When C (Fd-3m) is calculated with GW (G0W0@PBE), the theoretical minimum direct band gap is 7.364 eV. As measured, it has a smallest direct gap of 7.3 eV (ultraviolet reflectance with Kramers-Kronig analysis).
We ran HSE06@PBE on wurtzite AlN (P63mc) (+2.4% uniaxial strain along [11-20]) and found that its theoretical minimum direct band gap is 5.351 eV. In the lab, unstrained AlN (adamantine, P63mc) shows a band gap of 6.2 eV (300 K).
We ran PBE+D3(BJ) on SiGeN2O (Cc) (+2% uniaxial strain along [100]) and found that its theoretical minimum direct band gap is 3.494 eV.
We ran SCAN on orthorhombic Hf3SnO8 (hafnium tin oxide) (Cmmm) and found that its theoretical minimum direct band gap is 2.646 eV.
When Zn2SnGeO6 (R3) (+2.4% biaxial strain in the (0001) plane) is calculated with HSE06@PBE, the theoretical minimum direct band gap is 3.726 eV.
When rhombohedral Al3As4Ga2P (R3m) is calculated with PBEsol, the theoretical minimum direct band gap is 1.170 eV.
We ran HSE06@PBE on monoclinic BrHgN (P2_1/c) (at p = 4 GPa) and found that its theoretical minimum direct band gap is 1.685 eV.
When rock-salt SrO (Fm-3m) (at 10 GPa) is calculated with GW (G0W0@LDA), the theoretical minimum direct band gap is 5.384 eV. When SrO (NaCl structure, Fm-3m) at ambient pressure is measured, the smallest direct gap is 5.79 eV (2 K, at X).